At the DFT-PBEsol level, AlCdSbTe (R3m, no. 160) (remark: doubtful) shows a static dielectric constant κ of 13.
According to DFT-PBEsol, Co₂LaMgP₂ (P3̄m1, no. 164) has a calculated density of 6.213 g cm⁻³, an avg. NN distance r_NN of 2.418 Å, a lattice parameter along the a axis of 3.973 Å, a c of 6.708 Å and a mean bond length between the Co site and its 7 nearest neighbours of 2.384 Å.
According to DFT (LDA), Al4GaP3Se3 (Pmm2) has a calculated lowest direct band-gap energy E_dir of 1.028 eV.
According to rigid-ion Morse (force field), rock-salt CaO (Fm-3m) (+1.5% uniaxial strain along [110]) has an average volume per atom of 14 A^3/atom. As measured, unstrained CaO (Fm-3m) has a volume of 13.92 Å³/atom (298 K, diffraction).